In experiments on AuAl2 (Fm-3m) at ambient pressure, the volume is 18.00 Å³/atom (diffraction). rSCAN gives purple plague (AuAl2) [Fm-3m, cubic] (at 1.5 GPa) a volume of 17.9 Å³ per atom.

r2SCAN gives CoNi4Si10 [R-3m, rhombohedral] (-0.75% uniaxial strain along [0001]) a density of states within about 0.4 eV of the Fermi level of 0.196 states/eV per atom, an energy relative to the unstrained cell of 0.640 meV/atom and a uniaxial stress, positive in tension of -2.258 GPa.

MEAM (force field) predicts that Pt2Mo-type VNi2 (+1.5% biaxial strain in the (010) plane) (remark: doubtful: it relaxed to a cell whose proportions differ from the given one's by over 8%) has an energy relative to the unstrained cell of 8.197 meV/atom and a mean in-plane stress, positive in tension of 6.858 GPa.

SevenNet-0 (machine-learned potential) gives Ru11Mo [Pmm2, orthorhombic] a volume of 14.2 Å³ per atom.

r2SCAN gives In4As3P [P-43m] a volume of 27.8 Å³ per atom.

PBEsol+D3 gives Al3PAsSb [P3m1, trigonal] (at 8 GPa) a lowest optical phonon at the zone centre (negative if imaginary) of 33.91 cm⁻¹.

In experiments on MgGeN2 (Pna21), the band gap is 4.28 eV (film, optical transmittance). revTPSS predicts that magnesium germanium nitride [P21/c, monoclinic] (+2% biaxial strain in the (010) plane) has a calculated smallest direct gap of 2.364 eV.

When unstrained SiC (phase not stated) is measured, the hole mass is 1 m_e (mean value). GFN1-xTB (tight binding) gives silicon carbide [P3m1, trigonal] (-1.5% biaxial strain in the (10-10) plane) a hole mass (harmonic mean over directions) of 0.844 m_e, an energy relative to the unstrained cell of 7.381 meV/atom and a mean in-plane stress, positive in tension of -7.096 GPa.

PBE predicts that In4AlGa3N7P [Pm, monoclinic] (+1.5% biaxial strain in the (001) plane) has a longest distance from P to its first shell of neighbours of 2.480 Å and a strain normal to the (001) plane of -1.173 %.

PBE gives Rb3As5O9 [P31m, trigonal] a mean electron effective mass of 0.64 electron masses.

MS2 predicts that BaCd2CTe [P3m1] (remark: doubtful: it includes the strain energy of another functional's geometry) has a formation energy of 0.05 eV per atom.

LDA gives MgO [Pm-3n] an energy relative to the rocksalt structure of 232.8 meV/atom.

PBE gives LaYTa2O8 [C2, monoclinic] (+0.75% biaxial strain in the (001) plane) a longest distance from O to its first shell of neighbours of 1.946 Å and a strain normal to the (001) plane of -0.668 %.

MACE-MPA-0 (machine-learned potential) predicts that Ag3Cu3Sn2 [Pm] has a formation energy of 0.05 eV per atom.

PBE+rVV10L predicts that a sheet of FeGa2S4 (+0.75% biaxial strain in its plane) has a density of states within about 0.2 eV of the Fermi level of 0.576 states/eV per atom, a spin polarisation near the Fermi level of -50.99 % and a largest spin moment on one atom of 3.293 μB.

PBEsol gives RuCo3Si4 [R3, rhombohedral] a density of states within about 0.2 eV of the Fermi level of 0.604 states/eV per atom, a spin polarisation near the Fermi level of -36.79 % and a largest spin moment on one atom of 0.249 μB.